compound & symmetry & system & method & remark & result & measured \\
\hline
312 MAX phase Ti$_{3}$GeC$_{2}$ & - & - & r2SCAN meta-GGA & - & net spin moment 0.0 Bohr magnetons per atom & - \\
NaCl-type TmAs & - & - & r2SCAN0 & 4f levels left out & computed electronic band gap 0.0 eV & - \\
filled skutterudite Ru$_4$CeSb$_{12}$ & - & - & r2SCAN+D4 & - & spin magnetic moment of Ce 1.04 μ_B & - \\
beryl (Be$_{3}$Al$_{2}$Si$_{6}$O$_{18}$) & - & - & r2SCAN, Reuss's bound at 300 K & - & bulk modulus B$_{0}$ 182 GPa & bulk modulus 181 GPa (beryl, 298 K, adiabatic, Voigt-Reuss-Hill average) \\
corundum-type Ti$_{2}$O$_{3}$ & - & - & vdW-DF3-opt2 & - & polycrystalline shear modulus G 88.9 GPa; effective isotropic Young modulus Y 236 GPa; isotropic Poisson's ratio 0.326; c$_{11}$ 347 GPa; c$_{12}$ 172 GPa; c$_{13}$ 171 GPa & shear modulus 94.5 GPa, Poisson's ratio 0.302 (α-Al2O3 type, 296 K, Hill average of single-crystal constants, ultrasonic pulse) \\
CsCl-type CsBr & - & - & r2SCAN+rVV10 & - & computed smallest valence-to-conduction band separation at the same k-point 5.29 eV & band gap 7.3 eV \\
Ba2ZrS4 & I4/mmm & - & PBE0 & - & E$_{f}$ -2.2 eV/atom & - \\
CeCu2Si2 & I4/mmm & - & OFR2 & - & spin magnetic moment of Ce 0.00 μ_B & ordered moment 0.1 μB (ThCr2Si2 type, for Ce, A-type, slight Si excess, spin-density wave, approximate) \\
Hg$_{3}$AsS$_{4}$Br & P6$_{3}$mc, hexagonal & - & revPBE & it relaxed far from the starting structure & cell volume per atom 40 Å3/atom & - \\
Pt$_{2}$B & P6$_{3}$/mmc, hexagonal & - & PET-OMat (a learned potential that was trained on PBE), at its own relaxed structure and not DFT's & - & cell volume per atom 13 Å3/atom & - \\
CsLaP$_{4}$O$_{12}$ & P2$_{1}$, monoclinic & - & r2SCANh & - & computed electronic band gap 7.0 eV & - \\
Ba$_{3}$ThSe$_{7}$ & Imm2, orthorhombic & - & HSE06+D3 & - & E$_{f}$ -1.9 eV/atom & - \\
inverse Heusler Fe$_{2}$CoGa & - & - & optB86b-vdW & - & spin magnetic moment of Fe 2.56 μ_B; spin magnetic moment of Co 1.07 μ_B & - \\
perovskite KCoF$_{3}$ & Pm-3m, cubic & - & PBE0 & the highest polar mode's & zone-center TO phonon frequency 220 cm⁻¹ & - \\
CsCl-type CsI & Pm-3m & - & optB88-vdW & without LO-TO splitting & maximum zone-center phonon frequency (no LO-TO splitting) 64 cm⁻¹ & highest zone-centre phonon 63.71 cm⁻¹ (measured phonon dispersion) \\
AlB2-type ZrB2 & P6/mmm & - & HSE06 hybrid DFT & - & cell volume per atom 10 Å3/atom & volume 10.18 Å³/atom (diffraction) \\
K2O2 & Cmce & - & r2SCAN0 & - & E$_{f}$ -1.1 eV/atom & formation enthalpy -494.1 kJ/mol (298.15 K) \\
Ta$_{2}$NiS$_{5}$ & Cmcm, orthorhombic & - & DFT-LDA & - & lattice parameter a 3.331 angstrom; lattice parameter b 11.948 angstrom; c-axis lattice parameter 14.863 angstrom & a = 3.415, b = 12.146, c = 15.097 Å (orthorhombic, earlier experimental structure determination, on the paper's own axes) \\
BaZnF$_{4}$ & Cmc2$_{1}$, orthorhombic & - & rev-vdW-DF2 & - & bulk modulus B$_{0}$ 58 GPa & - \\
BaZnOS & Cmcm, orthorhombic & - & rev-vdW-DF2 & - & lattice parameter a 3.940 angstrom; lattice parameter b 12.891 angstrom; c-axis lattice parameter 6.097 angstrom & a = 3.962, b = 12.854, c = 6.117 Å (240 K, diffraction, on the paper's own axes) \\
MgAl2O4 spinel & Fd-3m & - & DFT-LDA & - & lattice parameter a 8.023 angstrom & a = 8.09 Å \\
chalcopyrite ZnSnAs$_{2}$ & - & structure relaxed with r2SCAN+rVV10 & HSE06, changed by as much as spin-orbit coupling changes the semilocal one & - & computed electronic band gap 0.7 eV & band gap 0.7 eV \\
rock-salt DyAs & - & - & DFT (PBE) & - & cell volume per atom 25 Å3/atom & volume 24.14 Å³/atom (diffraction) \\
SrB$_{6}$ & Pm-3m, cubic & - & r2SCAN0 & - & lattice parameter a 4.179 angstrom & a = 4.195 Å (CaB6 type) \\
AlH$_{3}$ & R-3c, rhombohedral & using the r²SCAN-relaxed structure & AFQMC & - & cohesion energy 2.74 eV/atom & cohesive energy 2.67 eV per atom \\
MoSi2-type OsAl$_{2}$ & - & - & BLYP & - & E$_{f}$ -0.6 eV/atom & - \\
SrIn$_{2}$As$_{2}$ & P6$_{3}$/mmc, hexagonal & - & r2SCAN+rVV10 & - & E$_{f}$ -0.8 eV/atom & - \\
cubic Laves phase HfZn$_{2}$ & - & - & revPBE & - & E$_{f}$ -0.2 eV/atom & - \\
NaYbS$_{2}$ & R-3m, rhombohedral & - & PBE0 & in its own antiferromagnetic order & net spin moment 0.0 Bohr magnetons per atom & saturation moment per atom 0.4 μB (in a saturating field, in the basal plane, high-field magnetization) \\
α-CsCl & Pm-3m & - & HSE06 hybrid DFT & - & E$_{f}$ -2.1 eV/atom & formation enthalpy -442.9 kJ/mol (compiled standard enthalpy) \\
CuAu-I-type MnPt & - & - & DFT (PBE) & - & E$_{f}$ -0.5 eV/atom & - \\
antifluorite Li$_{2}$Se & Fm-3m, cubic & - & SCAN & - & computed smallest valence-to-conduction band separation at the same k-point 4.11 eV & - \\